* ZnCuSn2P3Sb (space group P1): PET-OMAD-S (machine-learned potential) softest optical mode frequency at q = 0 (negative if unstable) 61.22 cm⁻¹
* orthorhombic aluminum niobate (space group Cmmm): PBEsol harmonic average of the effective mass of holes over crystal directions 1.642 mₑ, G_H 119.6 GPa, Hill Young's modulus E_H 304.2 GPa, isotropic Poisson ratio (VRH) 0.272, isotropic aggregate V_P 8.790 km/s
* LiCdBO3 (space group P-1): optPBE-vdW (remark: doubtful: it includes the strain energy of another functional's geometry) E_f -2.13 eV/atom
* Ga4N3As (space group Pmm2): PET-OMat-S (machine-learned potential) mean atomic volume 14.1 Å³/atom
* LaBiSc2O6 (space group Imm2): r2SCAN one-third of the trace of the high-frequency dielectric tensor 5.312, isotropically averaged refractive index n(λ → ∞) 2.305
* tetragonal scandium tantalate (space group I-4m2), uniaxial strain ∥ [001]: -2.25%, transverse dimensions constant: r2SCAN softest optical mode frequency at q = 0 (negative if unstable) 111.2 cm⁻¹
* InBN2 (space group P-4m2), at 3 GPa: WC calculated smallest valence-to-conduction band gap at the same k-point 0.813 eV
* tetragonal Ge3IrSr (space group I4mm): LDA E_f -0.60 eV/atom
* PtSnO (space group P3m1): rVV10 softest optical mode frequency at q = 0 (negative if unstable) 104.3 cm⁻¹
* monoclinic ordered Sr0.2Ca0.8O (space group C2/m), +0.8% biaxial strain parallel to (001): HSE06 calculated smallest valence-to-conduction band gap at the same k-point 5.486 eV
* InAl2NAs2 (space group Imm2), -2.25% biaxial strain in the (100) plane, other dimensions held: BLYP calculated smallest valence-to-conduction band gap at the same k-point 0.229 eV
* cubic Ca2CuGa (space group Fm-3m): PET-OMat-S (machine-learned potential) bulk elastic modulus 37 GPa
* reidite (ZrSiO4) (space group I41/a), +0.8% biaxial strain in the (001) plane: r2SCAN mean atomic volume 9.9 Å³/atom; vs measured: unstrained ZrSiO4 (I41/a): volume = 9.81 Å³/atom (diffraction)
* CuNiGe3O8 (space group Cm), -1.5% biaxial strain in the (100) plane: PBEsol softest optical mode frequency at q = 0 (negative if unstable) 151.0 cm⁻¹
* chalcopyrite silver gallium sulfide (space group I-42d), +3% biaxial strain parallel to (110): PET-OMat-S (machine-learned potential) mean atomic volume 22.9 Å³/atom; vs measured: unstrained AgGaS2 (I-42d): volume = 21.30 Å³/atom (diffraction)
* WTaC2 (space group Pmm2): r²SCAN+SOC mean atomic volume 10.9 Å³/atom
* rhombohedral AgBaCuSi (space group R3m): WC calculated energy gap 0.00 eV
* Pb2CdS2Se (space group P-3m1), at 3 GPa: r2SCAN relative volume change -4.260 %
* Ca2OTe (space group I-42d), on the lattice of Cd2OTe: SevenNet-l3i5 (machine-learned potential) softest optical mode frequency at q = 0 (negative if unstable) -65.58 cm⁻¹
* cubic AlO6Pb2Ta (space group Fm-3m), pressure: 6 GPa: PBEsol (remark: without LO-TO splitting) top zone-centre optical mode 860 cm⁻¹
* Cd4S3Te (space group Cm), -1% uniaxial strain along [100]: r2SCAN mean atomic volume 27.6 Å³/atom
* CaMg2Se3 (space group P-3m1): r2SCAN mass density 4.049 g/cc, average distance from each atom to its closest neighbor 2.783 Å, length of lattice vector a 3.975 Å, c-axis length 9.757 Å, average Se-site bond length (6 nearest neighbors) 2.815 Å
* trigonal AlAsSeSi (space group P3m1): MACE-MPA-0+D3(BJ) (machine-learned potential) E_f -0.36 eV/atom
* monoclinic CdMgO7V2 (space group C2): r2SCAN (remark: doubtful) harmonic average of the effective mass of holes over crystal directions 3.746 mₑ
* cubic Br6K2S (space group Fm-3m): PBEsol static dielectric constant κ 12.7
* HfIr2In (space group P4/mmm): PBEsol elastic Debye temperature θ_D 300.8 K
* cubic magnesium orthogermanate (space group Fd-3m), uniaxial strain ∥ [001]: -3%: HISS calculated smallest valence-to-conduction band gap at the same k-point 6.695 eV, energy difference ΔE with respect to the unstrained lattice 6.835 meV atom⁻¹, applied uniaxial stress (σ > 0 for tension) -7.298 GPa; vs measured: Mg2GeO4 (spinel, Fd-3m): optical gap = 5.1 eV (film, spectroscopic ellipsometry)
* triclinic AgCoGaSSe2 (space group P1): PET-OMat-S (machine-learned potential) (remark: not the ground state) bulk elastic modulus 60 GPa
* tetragonal CaCuFTe (space group P4/nmm): r²SCANh mean atomic volume 18.8 Å³/atom
* monoclinic Mg2O10Ti3Zr (space group Cm): rigid-ion Morse (force field) mean atomic volume 12.2 Å³/atom
* monoclinic CoSi2Zr2 (space group C2/m), uniaxial strain ∥ [010]: +0.8%: LDA electronic density of states near the Fermi level (within about 0.2 eV) 0.724 states/eV per atom
* tetragonal BaGeSi2Zn (space group I-4m2): PBEsol ρλ along the c-axis 73.87 10⁻¹⁶ Ω m²